First-principles data

Within r2SCAN meta-GGA, Sc$_2$GaAlO$_6$ [#187] ((0001) biaxial strain, ε = -1.2%) is found to have a directionally averaged hole effective mass (harmonic mean) of 1.262 m₀, a total energy per atom referenced to zero strain of 3.703 meV atom⁻¹ and an average in-plane stress (tensile positive) of -4.441 GPa.
Within rev-vdW-DF2, Sn2Ge2SeTe3 [Pm] (-2.25% uniaxial strain along [100]) (remark: doubtful: the gap is so narrow that the bands may be crossed or inverted) is found to have a calculated VBM–CBM gap of 0.1 eV.
Within r2SCAN meta-GGA, BaPd2P2 [I4/mmm] (started as C2/m) is found to have a volume of 20 A^3/atom.
MgCd [P3m1] (+4.5% biaxial strain in the (0001) plane) was studied in CHGNet 0.3.0 (machine-learned potential), where its volume equals 23 A^3/atom. In experiments on unstrained MgCd (Pmma), the volume is 21.31 Å³/atom (diffraction).
Within CHGNet 0.3.0 (machine-learned potential), Ca$_3$VO$_4$ [#221] is found to have a volume of 13 A^3/atom.
Within DFT (PBE), rock-salt TiN (under uniaxial strain of +0.5% in the [111] direction) is found to have a volume of 10 A^3/atom. When unstrained TiN (Fm-3m) is measured, the volume is 9.51 Å³/atom (diffraction).
Mg$_2$Cu$_4$S$_3$Se$_3$ [#156] was studied in PET-MAD-S 1.6 (machine-learned potential), where its elastic modulus C$_{44}$ equals 11.48 GPa, its ν (Hill average) equals 0.378, its speed of sound (longitudinal, polycrystalline) equals 4.574 km s⁻¹, its polycrystalline transverse sound velocity equals 2.027 km s⁻¹ and its θ$_D$ from the mean sound velocity equals 249.3 K.
Within DFT (PBE), briartite (Cu$_2$FeGeS$_4$) (under uniaxial strain of -1.6% in the [001] direction) (remark: not the ground state) is found to have a calculated VBM–CBM gap of 0.0 eV.
Within PBE+D3(BJ), TiSnS$_3$Se [#156] ((0001) biaxial strain, ε = +1.6%) is found to have a total energy per atom referenced to zero strain of 4.511 meV atom⁻¹ and an average in-plane stress (tensile positive) of 2.037 GPa.
Within DFT (PBE), RuPt$_4$ [#139] is found to have a unit-cell parameter a of 2.767 Å, a unit cell dimension c of 19.88 Å, a mass density of 19.22 g/cm³, a mean nearest-neighbour distance of 2.734 Å, a distance from platinum to the closest atom in its first coordination shell of 2.712 Å and a largest Pt–ligand distance in the first coordination shell of 2.845 Å.
MnFe$_2$Co [#47] was studied in PET-OMat-S (machine-learned potential), where its bulk modulus B equals 82 GPa.
GeTiO4 [P312] was studied in PBE0, where its calculated min. direct gap equals 6.571 eV.
Nb$_2$CuAl [#47] ((001) biaxial strain, ε = -0.5%) was studied in r2SCAN meta-GGA, where its largest Al–ligand distance in the first coordination shell equals 2.825 Å and its strain perpendicular to the (001) plane equals 0.440 %.
Within rev-vdW-DF2, ZnGeCS [Pmm2] is found to have a formation energy from the elements of 0.1 eV/atom.
Ta$_3$Hf$_2$N$_5$ [#38] was studied in DFT (PBEsol), where its DOS within ~0.2 eV of E$_F$ equals 0.457 states/eV per atom.
Within PET-OMat-S (machine-learned potential), Hg$_2$SeTe [#156] is found to have a volume of 34 A^3/atom.